Calculated properties

1. Ba2HF3 (R3m), (11-20) surface, 6.6 Å film: PBE+D3(BJ) IP 3.52 eV
2. lithium magnesium nitride (LiMgN), (101) surface slab, ~12 Å thick, outermost Li replaced by K: DFT (PBE) IP 1.40 eV
3. rutile tin dioxide (P4_2/mnm), (0 0 1) face, 8.0 Å thick layer: PBEsol+D3 IP 6.21 eV; vs expt.: SnO2 (rutile, P42/mnm): ionisation energy 8.5 eV
4. ZrO2 (P42/nmc), (100) surface, 7.2 Å film: WC IP 6.00 eV
5. SnSSe (P3m1), nanosheet, 3-layer-thick film: BLYP+D3 (remark: doubtful) IP 5.84 eV
6. HfSe2 (P63/mmc), sheet, 2 layers: PBE+D3(BJ) IP 6.07 eV
7. CuPt-ordered GaP0.5As0.5, (11-20) face, 6.0 Å thick layer: HSE06@PBE IP 5.58 eV
8. SnPtS2Se2 (P2/m), nanosheet, 1 layer thick: r2SCAN+D3(BJ) IP 6.25 eV
9. ordered MoS1.5Se0.5 (P2_1/m), nanosheet, 2-layer-thick film: optB88-vdW IP 5.20 eV
10. calcium orthostannate (Ca2SnO4) (Pbam), (0 1 0) face, 14.5 Å thick layer: DFT (PBE) IP 5.05 eV
11. rock-salt magnesium oxide, (1 1 0) face, 13.5 Å thick layer: LAK IP 4.95 eV; vs expt.: MgO (Fm-3m): ionisation energy 9.1 eV (UPS)
12. Y2Sc3N5 (C2/m), (100) surface, 9.5 Å film: DFT (LDA) IP 2.92 eV
13. ordered Zr0.5Ti0.5O2 (P2/c), (0 0 1) face, 5.2 Å thick layer: vdW-DF-C09 IP 6.03 eV
14. Na2HgO2 (I4/mmm), (1 1 0) face, 9.8 Å thick layer: PBE+D3(BJ) IP 4.79 eV
15. LaTeF (P4/nmm), (100) surface, 8.5 Å film: PBE+D3(BJ) IP 4.95 eV
16. ordered Ge0.25Si0.75 (Pmn2_1), (1 0 0) face, slab thickness 11.6 Å, H-passivated: DFT (r2SCAN) IP 4.71 eV
17. Y2CH2 (P-3m1), (11-20) face, 3.6 Å thick layer: revPBE IP 2.42 eV
18. LiBaBi (P-62m), (10-10) surface, 21.8 Å film: HSE06@PBE IP 2.94 eV
19. MgHgZn2S4 (P3m1), (11-20) surface, 3.9 Å film: DFT (PBEsol) IP 6.18 eV
20. scheelite hafnium germanate, (0 0 1) face, 5.2 Å thick layer: DFT (PBE) IP 7.34 eV
21. lanthanum copper oxysulfide (LaCuOS) (P4/nmm), (1 0 0) face, 4.0 Å thick layer: PBE+D3(BJ) IP 4.29 eV
22. Ga2S3 (Imm2), (100) surface, 5.4 Å film: PBEsol+D3 IP 5.95 eV
23. ordered Sn0.5Ge0.5S (Pmc2_1), nanosheet, 4-layer-thick film: HSE06@PBE (remark: doubtful) IP 3.97 eV
24. lithium chloride (LiCl) (P6_3mc), (10-10) face, 13.6 Å thick layer: DFT (PBE) IP 7.47 eV
25. 3R-molybdenum ditelluride (R3m), nanosheet, 3-layer-thick film: PW91 (remark: doubtful) IP 4.74 eV; vs expt.: MoTe2 (P63/mmc): ionisation energy 4.9 eV ((0001) face, photoemission)
26. CdCl2 (R-3m), sheet, 3 layers: DFT (r2SCAN) IP 8.34 eV
27. Al3PAs2 (I-4m2), (1 0 0) face, 5.9 Å thick layer: HSE06@PBE IP 5.86 eV
28. Na2PtC2 (P-3m1), (11-20) surface, 4.5 Å film: DFT (r2SCAN) IP 2.80 eV
29. Ga2AlP3 (Imm2), (0 1 0) face, 11.7 Å thick layer: DFT (PBE) IP 5.51 eV
30. ZnPbO2, nanosheet: HSEsol (remark: doubtful) IP 4.80 eV
31. Sr2ZrTiO6 (I4/m), (1 0 0) face, 11.1 Å thick layer: HSE06+D3(BJ) IP 7.11 eV
32. In2AsSb (Pmn21), (100) surface, 6.8 Å film: PBE+D3(BJ) IP 4.69 eV